FeCo9 (Amm2, #38), under uniaxial strain of -3% in the [010] direction by PBE → lattice constant a 4.080 Å, lattice constant b 2.422 Å, lattice constant c 21.92 Å, density 8.991 g/cm³, mean distance to the nearest neighbour 2.422 Å, shortest distance from Fe to its first shell of neighbours 2.422 Å
Li4AuInSn2 (R-3m) by PBE → volume 18.4 Å³/atom
ZnSiN2 (R3m, #160), (0001) in-plane biaxial strain of +1.6% by PBE (remark: without LO-TO splitting) → top optical phonon 969 cm-1
CdMnTe2 (Cm, #8), (001) in-plane biaxial strain of -0.75% by PBEsol → largest spin moment on one atom 4.104 μB, energy relative to the unstrained cell 0.765 meV/atom, mean in-plane stress, positive in tension -0.491 GPa
SnGeSb4Te8, sheet, +1.6% uniaxial strain in its plane, at right angles to a shortest lattice vector by PBE+D3(BJ) (remark: doubtful: the k-points may have missed a band edge, or a crossing of bands) → ionization energy 4.88 eV
TiSn2 (I4/mcm), on the lattice of MnSn2 by PBEsol → mean distance to the nearest neighbour 2.732 Å, mean distance from the Ti site to its 10 nearest neighbours 2.747 Å
InAlGa2N3P (Pm, #6), -3% (001) biaxial strain, out-of-plane dimension fixed by HSEsol → computed band gap 0.61 eV
rock-salt ZrN (Fm-3m) by PBEsol → volume 11.8 Å³/atom; vs measured: volume = 11.99 Å³/atom (diffraction)
Ti3Co3Ge2Si (P-6, #174), under uniaxial strain of +3.6% in the [1-100] direction by LDA → computed band gap 0.00 eV
TiO2 (Fd-3m, #227), (001) in-plane biaxial strain of +1.2% by LAK → computed smallest direct gap 3.731 eV; vs measured: unstrained TiO2 (anatase, I41/amd): smallest direct gap = 3.5 eV
ZrSi (P6_3/mmc, #194), (0001) in-plane biaxial strain of +0.8% by PET-OMat-S (machine-learned potential) → volume 21.0 Å³/atom; vs measured: unstrained ZrSi (Cmcm): volume = 17.49 Å³/atom (diffraction)
Ni3Cu3Sn2 (Pm, #6), under uniaxial strain of -2% in the [100] direction by r2SCAN → volume 13.1 Å³/atom
ScAg2 (I4/mmm, #139) by PW91 (remark: without LO-TO splitting) → top optical phonon 205 cm-1
CaCu2Si2 (I4/mmm, #139), under 8 GPa by LDA → computed band gap 0.00 eV
Hf2TiGeO8 (P2/m, #10) by LDA (remark: doubtful: it includes the strain energy of another functional's geometry) → energy of formation -3.22 eV/atom
W3MoSe8 (Imm2, #44), (010) in-plane biaxial strain of -2.25% by GFN1-xTB (tight binding) → energy relative to the unstrained cell 11.82 meV/atom, mean in-plane stress, positive in tension -4.613 GPa
MgCd2Se3 (I-4m2, #119) by PBE+D3 → volume 28.1 Å³/atom
GeSi3C4 (Pmm2), -1% biaxial strain in the (001) plane by LDA → density of states within about 0.2 eV of the Fermi level 0.182 states/eV per atom, energy relative to the unstrained cell 2.841 meV/atom, mean in-plane stress, positive in tension -4.290 GPa
1T-TiSe2 (P-3m1) by LDA → bulk modulus 52 GPa
Heusler MnPd2Ge, (001) in-plane biaxial strain of +3% by WC → net moment 0.99 μB/atom; vs measured: unstrained MnPd2Ge (Fm-3m): saturation moment per atom = 0.8 μB
Sb2Ga2PAs3 (Cm, #8) by PBEsol (remark: doubtful) → density of states within about 0.2 eV of the Fermi level 0.105 states/eV per atom
AlPO4 (I-4, #82), +2% (001) biaxial strain, out-of-plane dimension fixed by r2SCAN → energy relative to the unstrained cell 1.541 meV/atom, mean in-plane stress, positive in tension 0.779 GPa
CaZn3O4 (I-42m, #121) by r2SCAN → computed smallest direct gap 1.913 eV
AuZn (P63/mmc), on the lattice of AuSn by PBEsol → mean distance to the nearest neighbour 2.818 Å, mean distance from the Zn site to its 6 nearest neighbours 2.859 Å
W2SeTe3 (P-6m2, #187), 0% unlike-species pairs, P3m1 ordering by r2SCAN+rVV10 (remark: doubtful: it includes the strain energy of another functional's geometry) → energy relative to the P3m1 order with 7% unlike pairs 2.129 meV/atom
SrCu2O2 (I41/amd) by LDA+U → computed smallest direct gap 2.205 eV; vs measured: optical gap = 3.3 eV (tetragonal, direct, approximate)
PbSi2 (I-4m2, #119), cell parameters taken from SnSi2 by PBE → lowest optical phonon at the zone centre (negative if imaginary) 35.96 cm⁻¹
YGa2 (P6/mmm, #191) by MACE-MPA-0 (machine-learned potential) → lowest optical phonon at the zone centre (negative if imaginary) 39.04 cm⁻¹
TaNb7C8 (Fmm2, #42), cell parameters taken from TaNb7N8 by PBEsol → mean distance to the nearest neighbour 2.214 Å, mean distance from the C site to its 6 nearest neighbours 2.216 Å
Ti3C2 (R3m, #160), +3% (0001) biaxial strain, out-of-plane dimension fixed by PBE → density of states within about 0.2 eV of the Fermi level 0.466 states/eV per atom, energy relative to the unstrained cell 29.09 meV/atom, mean in-plane stress, positive in tension 12.22 GPa
GeSi3 (P3m1, #156), (0001) in-plane biaxial strain of +3% by PBEsol (remark: doubtful: the gap is so narrow that the bands may be inverted) → mean electron mass 0.13 m_e
Ir3Ru2PtSi3 (Amm2, #38) by PET-OMat-S (machine-learned potential) (remark: without LO-TO splitting) → top optical phonon 426 cm-1